Calculations on a (110) film of TaC (thickness of about 10 Å, with substitution of the outermost Ta by Nb) with PBE yield an average nearest-neighbor distance of 2.168 Å, a thickness between the outermost atoms of 7.928 Å and a substituent–host nearest-neighbor distance in the film of 2.105 Å.
With r2SCAN, we obtain for a (11-20)-oriented surface of Ga2Al3As5 (#8) (4.0 Å thick film) a CBM depth below vacuum of 3.62 eV.
With PBEsol, we obtain for a (110)-oriented surface of CsCl-type GdCd (#221) (21.0 Å thick film) (remark: doubtful) a mean density of states in a window of roughly ±0.2 eV centred on E_F of 1.309 states/eV per atom and a spin polarisation of the electronic states near the Fermi level of -3.74 %.
Calculations on a sheet of Sn2Ge2Se3S5 with PBE+D3(BJ) yield an electron band mass of 0.37 m_0.
Calculations on a (100)-oriented surface of MoPt (#51) (4.5 Å thick film) with PBEsol (remark: doubtful: it includes the strain energy of another functional's geometry) yield a specific surface energy of 2.72 J/m^2.
With PBEsol, we obtain for a (11-20)-oriented surface of CuPt-ordered In2AsSb (4.5 Å thick film) an average nearest-neighbor distance of 2.645 Å, a slab thickness d between the centres of the outermost atoms of 3.092 Å and a minimum atomic pair distance r_min of 2.593 Å.
When HfSe2 (P-3m1) is measured, the band gap is 1.13 eV (1T octahedral layered). With HSE06@PBE, we obtain for 1T-HfSe2 a computed band gap of 1.02 eV.
With PBE+D3(BJ), we obtain for InGaSe2 (#31) an E_form of -0.50 eV per atom.